Calculations on MnCo [Pm-3m] (+3.6% biaxial strain in the (110) plane) with r2SCAN meta-GGA yield a net moment of 2.04 μB/atom. Calculations on CoMn3Ni4 [#123] with PBEsol+SOC (remark: not the ground state) yield a net moment of 0.96 μB/atom. With MS-B86bl, we obtain for Mn2Sb [#129] (remark: not the ground state) a net moment of 2.39 μB/atom. Experiment gives Mn2Sb (P4/nmm) a saturation moment per atom of 0.553 μB (polycrystal, SQUID magnetometry). With rVV10, we obtain for YMnSi [#129] a net moment of 0.59 μB/atom. With HSE06 hybrid DFT, we obtain for chi-WCo3 ((10-10) biaxial strain, ε = +1.5%) a net moment of 0.79 μB/atom. Calculations on HfMnCoRh [#216] with HSE06 hybrid DFT yield a net moment of 1.27 μB/atom. Calculations on FeCo5 [#189] with PBEsol+SOC yield a net moment of 1.69 μB/atom. Calculations on FePt [#38] with AM05 yield a net moment of 1.64 μB/atom. As measured, FePt (P4/mmm) has a saturation moment per atom of 1.7 μB (magnetization). Calculations on WRuCoNi [#47] ((001) biaxial strain, ε = +3%) with r2SCAN meta-GGA yield a net moment of 0.35 μB/atom. Calculations on Co3NiGa4Ge4 [#121] with HSE06 hybrid DFT (remark: not the ground state) yield a net moment of 0.26 μB/atom. Calculations on RhNi2Co3 [P4/mmm] with HSE06 hybrid DFT (remark: doubtful: it relaxed to a cell whose proportions differ from the given one's by over 8%) yield a net moment of 1.44 μB/atom. With DFT-LDA, we obtain for Lu2FeZnO6 [#148] a net moment of 0.20 μB/atom. Calculations on EuTi2Ir2 [#139] with HSE12s yield a net moment of 1.47 μB/atom. With r2SCAN meta-GGA, we obtain for K2TaRuO6 [#225] (remark: not the ground state; doubtful: the cells may be in different spin or electronic states, so their differences needn't come from the stated change) a net moment of 0.29 μB/atom. With rVV10+SOC, we obtain for MnFe2Co3 [P2/m] a net moment of 0.74 μB/atom. With PBEsol+SOC, we obtain for CaFeOS [#4] ((100) biaxial strain, ε = +2.4%) a net moment of 0.00 μB/atom. Calculations on L12 Mn3Ge [Pm-3m] (+2% biaxial strain in the (001) plane, other dimensions held) with r2SCAN meta-GGA yield a net moment of 2.40 μB/atom. Measurements on unstrained Mn3Ge (D0_22, I4/mmm) find a saturation moment per atom of 0.23 μB (298 K, composition Mn3.4Ge). Calculations on PbMnF6 [#148] (lattice fixed to that of PbReF6) with DFT (PBEsol) yield a net moment of 0.38 μB/atom. Calculations on LaCr2SiGeC [#99] with DFT (PBEsol) yield a net moment of 0.09 μB/atom. Calculations on FePd2Cu [#123] (-0.75% uniaxial deformation along [001]) with rev-vdW-DF2 yield a net moment of 0.87 μB/atom. With HSE06 hybrid DFT, we obtain for Mn3Ag3O4 [R-3m] (remark: not the ground state) a net moment of 1.40 μB/atom. Calculations on ScMnCo4 [#216] with HSE06 hybrid DFT yield a net moment of 1.75 μB/atom. With DFT (PBEsol), we obtain for Hf3Co3Ni3In2Ga [#44] a net moment of 0.04 μB/atom. Calculations on Lu2Mn3NiSn4 [#21] (lattice fixed to that of Lu2Mn3NiGe4) with DFT-LDA yield a net moment of 0.44 μB/atom. Calculations on Mn6SSe2Te3 [#6] with BEEF-vdW (remark: not the ground state) yield a net moment of 2.48 μB/atom. Calculations on HfOsCoGa [#216] (lattice fixed to that of HfFeCoGa) with revTPSS yield a net moment of 0.00 μB/atom. Calculations on Ni2SnPbO6 [#146] with optPBE-vdW yield a net moment of 0.40 μB/atom. Calculations on MnGaGe [#129] (-1.6% uniaxial deformation along [100]) with HSE06 hybrid DFT yield a net moment of 1.25 μB/atom. In experiments on unstrained MnGaGe (P4/nmm), the saturation moment per atom is 0.5533 μB (4.2 K, saturation magnetization). Calculations on MgNiO2 [#47] with N12 yield a net moment of 0.00 μB/atom. With r2SCAN meta-GGA, we obtain for LaCoNiAs2 [#119] (remark: doubtful: it relaxed to a cell whose proportions differ from the given one's by over 8%) a net moment of 0.36 μB/atom. With r2SCAN meta-GGA, we obtain for CoP2O6 [P-31m] (remark: not the ground state) a net moment of 0.33 μB/atom. With PBEsol+SOC, we obtain for Ru2Co2Ni [#10] a net moment of 0.73 μB/atom.